{"compound": "Cu₇S₃Cl₄", "space_group": "Cm, #8", "method": "r²SCAN, from the optical spectrum", "ωp,intra [eV]": 2.18}
{"compound": "Re₂Ba₂O₉", "space_group": "P2₁2₁2₁, #19", "system": "(101) surface", "method": "DFT (PBEsol)", "IP [eV]": 5.89}
{"compound": "Sn₃Cu₄Mg₄Ge", "space_group": "P4̄3m, #215", "method": "r2SCAN meta-GGA", "ρ_calc [g cm⁻³]": 5.68, "decomposition energy (negative if stable) [meV per atom]": 26, "atomization energy per atom [eV atom⁻¹]": 3.18, "DOS at EF [per eV per atom]": 0.34}
{"compound": "Al₂GaN₃", "space_group": "P6₃mc, #186", "system": "temperature: 300", "method": "r2SCAN meta-GGA", "lattice thermal conductivity along the c axis at 300 K (BTE, r2SCAN) [W/m·K]": 96.59}
{"compound": "BaZrN2", "space_group": "P4/nmm", "method": "B3LYP", "magnetic moment per atom [μB/atom]": 0.00}
{"compound": "ScSbO₃", "space_group": "R3̄, #148", "system": "(0001) surface", "method": "r²SCAN+rVV10", "IP [eV]": 5.59}
{"compound": "In₇ZnAg₂", "space_group": "I4/mmm, #139", "system": "(112) surface", "method": "r2SCAN meta-GGA", "work function [eV]": 4.07}
{"compound": "Re₂B₃", "space_group": "R3̄m, #166", "method": "r²SCAN+rVV10", "theoretical band gap [eV]": 0.00}
{"compound": "AuSrO₂", "space_group": "C2/m, #12", "method": "an optimally tuned hybrid with spin-orbit coupling", "theoretical band gap [eV]": 3.11}
{"compound": "Nb₂Hf₂Cu₃O₁₂", "space_group": "Pn3̄, #201", "method": "r²SCAN+U", "theoretical lowest direct bandgap [eV]": 2.16}
{"compound": "Co₂Er₃Ge₄", "space_group": "C2/m, #12", "method": "r2SCAN meta-GGA", "remark": "4f moments left out", "maximum atomic magnetic moment μ_max [μ_B]": 1.13, "spontaneous magnetization [T]": 0.00, "magnitude of the spin polarization at the Fermi level [%]": 0.00, "energy of the lowest non-ferromagnetic order relative to the ferromagnetic state [meV per magnetic atom]": -15}
{"compound": "Nb₂AcO₆", "space_group": "P4/mmm, #123", "method": "r2SCAN meta-GGA", "minimum plasma frequency over polarization directions [eV]": 2.34, "plasma frequency anisotropy ωp,mid/ωp,max along the principal axes": 1, "flat-surface solar absorptance [%]": 68, "luminous transmittance in daylight (10 nm film) [%]": 96, "plasmonic figure of merit −ε′/ε″ at 633 nm": 0.00, "power reflection coefficient at 633 nm [%]": 5}
{"compound": "GaCo₂Ge₂", "space_group": "P3̄m1, #164", "method": "r2SCAN meta-GGA", "volume [Å³/atom]": 13.4}
{"compound": "MgSnAs8", "space_group": "C2221", "method": "r²SCAN+rVV10", "modulus of rigidity [GPa]": 29, "Young's modulus [GPa]": 73}
{"compound": "Nb₇Zr", "space_group": "R3̄m, #166", "system": "(112̄0) surface", "method": "r2SCAN meta-GGA", "surface energy γ [J m⁻²]": 2.08}
{"compound": "Fe₂O₃", "space_group": "I4₁/amd, #141", "method": "r²SCAN+U", "ρ_calc [g cm⁻³]": 4.80, "decomposition energy (negative if stable) [meV per atom]": 53, "observed": "Fe2O3 (trigonal, R-3c): density 5240 kg/m³ (293 K)"}
{"compound": "NaLa3GeTe3", "space_group": "Pm-3m", "method": "r²SCAN+rVV10", "heat of formation [eV atom⁻¹]": -1.56}
{"compound": "Be8Si3", "space_group": "Ibam", "method": "r2SCAN meta-GGA", "transport spin polarisation Pt (negative for minority spin) [%]": 0.00, "lowest Drude plasma frequency in any crystal direction [eV]": 5.03, "highest Drude plasma frequency along any direction [eV]": 7.69, "resistivity × mean free path (ρλ) [10⁻¹⁶ Ω m²]": 10.3, "best-axis ρλ product [10⁻¹⁶ Ω m²]": 7.0, "product of bulk resistivity and mean free path along the least favourable axis [10⁻¹⁶ Ω m²]": 13.7}
{"compound": "NaLi2In3Se3S3", "space_group": "P31m", "method": "r²SCAN+rVV10", "volume [Å³/atom]": 20.9}
{"compound": "In₆TeO₁₂", "space_group": "R3̄, #148", "system": "temperature: 300, mass of: In, mass: 45.0", "method": "Boltzmann equation in r²SCAN, with In's mass set to 45", "relative coherence contribution to the lattice thermal conductivity at 300 K (BTE, r2SCAN, one element's mass changed) [%]": 12.02, "4-phonon to total scattering rate ratio τ_4ph⁻¹/τ_tot⁻¹ for heat-carrying modes with one element's mass rescaled (phonon BTE, r2SCAN, 300 K) [%]": 14.8, "phonon mean free path at 50% cumulative lattice thermal conductivity at 300 K (BTE, r2SCAN, one element's mass changed) [nm]": 47.9, "r2SCAN phonon thermal conductivity in the a direction at 300 K from Boltzmann transport theory with one element's mass artificially altered [W/m·K]": 5.72, "r2SCAN lattice thermal conductivity κ_lat in the b direction at 300 K from the Boltzmann transport equation with one element's mass altered [W/m·K]": 5.72, "r²SCAN Boltzmann transport lattice thermal conductivity κ_lat along c at 300 K with an artificial mass for one element [W/m·K]": 7.47}
{"compound": "V₄P₃S", "space_group": "Pmm2, #25", "method": "r2SCAN meta-GGA", "heat of formation [eV atom⁻¹]": -0.97}
{"compound": "BePt2S3", "space_group": "I-4m2", "method": "r2SCAN meta-GGA", "theoretical band gap [eV]": 1.04}
{"compound": "Na2PbNiO4", "space_group": "I212121", "system": "temperature: 300", "method": "Boltzmann equation in r²SCAN+U", "remark": "without scattering by spins", "r2SCAN+U direction-averaged lattice thermal conductivity κL at 300 K [W/m·K]": 3.76}
{"compound": "Hf₂In₈O₁₅", "space_group": "C2/c, #15", "system": "wavelength: 633, thickness: 10", "method": "r²SCAN, from the optical spectrum", "ωp,intra [eV]": 2.68}
{"compound": "CsAgSiTe3", "space_group": "P213", "system": "temperature: 300", "method": "Boltzmann equation in PET-MAD, on a structure that the potential relaxed and DFT didn't", "relative weight of the Wigner coherence term in κ_lat at 300 K (BTE with an ML interatomic potential) [%]": 77.29, "fraction of the scattering of heat-carrying phonons arising from four-phonon (4ph) processes at 300 K in a Boltzmann transport calculation with a machine learning interatomic potential (MLIP) [%]": 9.2, "Λ at κ_cum/κL = 0.5 (MLP-based phonon BTE, 300 K) [nm]": 6.4, "lattice thermal conductivity κa at 300 K (Boltzmann transport, ML potential) [W/m·K]": 0.15, "κL along b at 300 K (BTE, MLIP) [W/m·K]": 0.15, "lattice contribution to the c-axis thermal conductivity at 300 K from Boltzmann transport theory with a machine learning potential (MLP) [W/m·K]": 0.15}
{"compound": "Mo₄NbN₃", "space_group": "C2/m, #12", "method": "DFT-LDA", "bulk modulus K [GPa]": 327}
{"compound": "LaBaC₄", "space_group": "I4₁/amd, #141", "method": "r2SCAN meta-GGA", "reflectance contrast between polarisations at 555 nm [points]": 1}
{"compound": "Ru₆Zr₂B", "space_group": "Fm3̄m, #225", "method": "DFT (PBEsol)", "magnetic moment per atom [μB/atom]": 0.00}
{"compound": "Fe₂GeO₄", "space_group": "Fd3̄m, #227", "system": "temperature: 300, grain: 50", "method": "Boltzmann equation in PET-OMat, on a structure that the potential relaxed and DFT didn't", "relative weight of the Wigner coherence term in κ_lat at 300 K (BTE with an ML interatomic potential) [%]": 4.96, "fraction of the scattering of heat-carrying phonons arising from four-phonon (4ph) processes at 300 K in a Boltzmann transport calculation with a machine learning interatomic potential (MLIP) [%]": 4.7, "Λ at κ_cum/κL = 0.5 (MLP-based phonon BTE, 300 K) [nm]": 39.2, "lattice thermal conductivity κa at 300 K (Boltzmann transport, ML potential) [W/m·K]": 12.84, "κL along b at 300 K (BTE, MLIP) [W/m·K]": 12.84, "lattice contribution to the c-axis thermal conductivity at 300 K from Boltzmann transport theory with a machine learning potential (MLP) [W/m·K]": 12.84}
{"compound": "W2Si2AsP5", "space_group": "P3m1", "method": "rev-vdW-DF2", "volume [Å³/atom]": 18.4}
{"compound": "ZrS₃", "space_group": "P2₁/m, #11", "method": "r²SCAN+rVV10", "heat of formation [eV atom⁻¹]": -1.44, "observed": "formation enthalpy -619.8 kJ/mol (powder, assessed value from Chemical Thermodynamics of Zirconium)"}
{"compound": "BiSbSe₄", "space_group": "C2/m, #12", "method": "HSE06 hybrid DFT", "theoretical band gap [eV]": 1.04}